DFT results

When La2Sc3P4As [No. 44] (+2.4% biaxial strain in the (010) plane, other dimensions held) is calculated with AM05, the mean density of states in a window of roughly ±0.2 eV centred on E_F is 0.122 states/eV per atom. We ran DFT (LDA) on MoRu2Ni2 [No. 107] and found that its mean density of states in a window of roughly ±0.2 eV centred on E_F is 1.197 states/eV per atom. We ran SCAN on CoCuAl2 [No. 123] (on the lattice of TiCuAl2) and found that its mean density of states in a window of roughly ±0.2 eV centred on E_F is 0.326 states/eV per atom, its Fermi-surface average of v_F is 6.616 10⁵ m/s, its spin polarisation near the Fermi level is -29.48 % and its maximum local spin moment is 1.365 Bohr magnetons. We ran BLYP on BaLaAu2Zn2 [No. 164] and found that its mean density of states in a window of roughly ±0.2 eV centred on E_F is 0.637 states/eV per atom. When Ba2Ir [P63mc] is calculated with optB88-vdW (remark: doubtful: it relaxed to a cell whose proportions differ from the given one's by over 8%), the mean density of states in a window of roughly ±0.2 eV centred on E_F is 0.680 states/eV per atom. We ran DFT-r2SCAN on TaPd3 [No. 59] and found that its mean density of states in a window of roughly ±0.2 eV centred on E_F is 0.493 states/eV per atom. We ran DFT-PBEsol on CuAgMnSnSe4 [No. 82] and found that its mean density of states in a window of roughly ±0.2 eV centred on E_F is 0.209 states/eV per atom, its spin polarisation near the Fermi level is 12.35 % and its maximum local spin moment is 4.034 Bohr magnetons. We ran DFT-r2SCAN on LaC2 (lanthanum carbide) [No. 139] (on the lattice of EuC2) and found that its mean density of states in a window of roughly ±0.2 eV centred on E_F is 0.315 states/eV per atom and its Fermi-surface average of v_F is 7.656 10⁵ m/s. We ran OFR2 on NbCu3 [No. 139] and found that its mean density of states in a window of roughly ±0.2 eV centred on E_F is 0.376 states/eV per atom and its Fermi-surface average of v_F is 4.056 10⁵ m/s. When CrFeCoSn [F-43m] is calculated with DFT (LDA), the mean density of states in a window of roughly ±0.2 eV centred on E_F is 0.908 states/eV per atom, the Fermi-surface average of v_F is 1.298 10⁵ m/s, the spin polarisation near the Fermi level is 94.62 % and the maximum local spin moment is 1.716 Bohr magnetons. When Co2TiAl [No. 123] is calculated with DFT-PBEsol, the mean density of states in a window of roughly ±0.2 eV centred on E_F is 0.638 states/eV per atom, the Fermi-surface average of v_F is 2.971 10⁵ m/s, the spin polarisation near the Fermi level is 22.42 % and the maximum local spin moment is 0.407 Bohr magnetons. As measured, Co2TiAl (Fm-3m) has an ordered moment of 0.35 μB (for Co). We ran HSE12s on BaPdZn2Ge [No. 44] (at 2 GPa) and found that its mean density of states in a window of roughly ±0.2 eV centred on E_F is 0.259 states/eV per atom. We ran MS1 on 1T-platinum(IV) selenide (+1% uniaxial strain along [11-20]) and found that its mean density of states in a window of roughly ±0.2 eV centred on E_F is 0.145 states/eV per atom. We ran DFT-HSE06 on SrMgCu2Ge2 [P-3m1] and found that its mean density of states in a window of roughly ±0.2 eV centred on E_F is 0.377 states/eV per atom. When Co3NiSi4 [No. 146] is calculated with DFT-HSE06, the mean density of states in a window of roughly ±0.2 eV centred on E_F is 0.277 states/eV per atom. We ran DFT (LDA) on ScTiAu2 [P4/mmm] and found that its mean density of states in a window of roughly ±0.2 eV centred on E_F is 1.253 states/eV per atom, its Fermi-surface average of v_F is 2.922 10⁵ m/s, its spin polarisation near the Fermi level is 22.44 % and its maximum local spin moment is 0.448 Bohr magnetons. We ran HSEsol+SOC on NbO (niobium(II) oxide) [No. 221] (+2% biaxial strain in the (110) plane) and found that its mean density of states in a window of roughly ±0.2 eV centred on E_F is 0.247 states/eV per atom, its strain energy per atom is 16.28 meV per atom and its mean biaxial stress (tension positive) is 10.39 GPa. When Pt2ZnGa2 [No. 164] is calculated with r²SCAN+D3(BJ)-ATM+SOC, the mean density of states in a window of roughly ±0.2 eV centred on E_F is 0.276 states/eV per atom. When NaCl-type indium(II) telluride is calculated with N12, the mean density of states in a window of roughly ±0.2 eV centred on E_F is 0.488 states/eV per atom and the Fermi-surface average of v_F is 9.510 10⁵ m/s. When C15 NbCo2 (+3% uniaxial strain along [111]) is calculated with DFT-HSE06, the mean density of states in a window of roughly ±0.2 eV centred on E_F is 0.899 states/eV per atom, the strain energy per atom is 8.190 meV per atom and the uniaxial tensile stress (negative in compression) is 6.989 GPa. We ran DFT (LDA) on La3Al4Ge2 [No. 189] and found that its mean density of states in a window of roughly ±0.2 eV centred on E_F is 0.384 states/eV per atom. When ZnZr2N [No. 160] (on the lattice of MgZr2N) is calculated with vdW-DF2, the mean density of states in a window of roughly ±0.2 eV centred on E_F is 0.721 states/eV per atom and the Fermi-surface average of v_F is 2.973 10⁵ m/s. We ran HISS on TaW3Nb2 [No. 35] (on the lattice of TaW3Mo2) and found that its mean density of states in a window of roughly ±0.2 eV centred on E_F is 0.571 states/eV per atom. When ScRuNiSn [No. 216] is calculated with DFT-PBEsol, the mean density of states in a window of roughly ±0.2 eV centred on E_F is 0.755 states/eV per atom, the Fermi-surface average of v_F is 3.598 10⁵ m/s, the direction-averaged Drude plasma frequency is 4.602 eV and the orientationally averaged ρλ figure of merit is 9.529 10⁻¹⁶ Ω m². When MoVSe4 [No. 187] is calculated with vdW-DF-C09, the mean density of states in a window of roughly ±0.2 eV centred on E_F is 0.264 states/eV per atom, the spin polarisation near the Fermi level is -31.09 % and the maximum local spin moment is 0.804 Bohr magnetons. We ran AM05 on In2Au4SbBi [Fmmm] (remark: doubtful) and found that its mean density of states in a window of roughly ±0.2 eV centred on E_F is 0.461 states/eV per atom. When Pd2Tl3 [No. 164] is calculated with WC, the mean density of states in a window of roughly ±0.2 eV centred on E_F is 0.306 states/eV per atom. We ran revTPSS on Cu3Al [I4/mmm] and found that its mean density of states in a window of roughly ±0.2 eV centred on E_F is 0.314 states/eV per atom and its Fermi-surface average of v_F is 9.632 10⁵ m/s. When RbLiZnF6 [No. 149] is calculated with BEEF-vdW (remark: doubtful: the average over energy may be far from the value at the Fermi level itself, and can even change the other way), the mean density of states in a window of roughly ±0.2 eV centred on E_F is 1.712 states/eV per atom. We ran MS2 on In2Ga2N3As [No. 25] (+3.6% biaxial strain in the (010) plane, other dimensions held) and found that its mean density of states in a window of roughly ±0.2 eV centred on E_F is 0.113 states/eV per atom. We ran BLYP on MgC2 (magnesium dicarbide) [No. 191] (on the lattice of MgB2) and found that its mean density of states in a window of roughly ±0.2 eV centred on E_F is 0.453 states/eV per atom and its Fermi-surface average of v_F is 7.262 10⁵ m/s. We ran DFT-HSE06 on CoNi2Ga3 [No. 123] (at 6 GPa) and found that its mean density of states in a window of roughly ±0.2 eV centred on E_F is 0.235 states/eV per atom.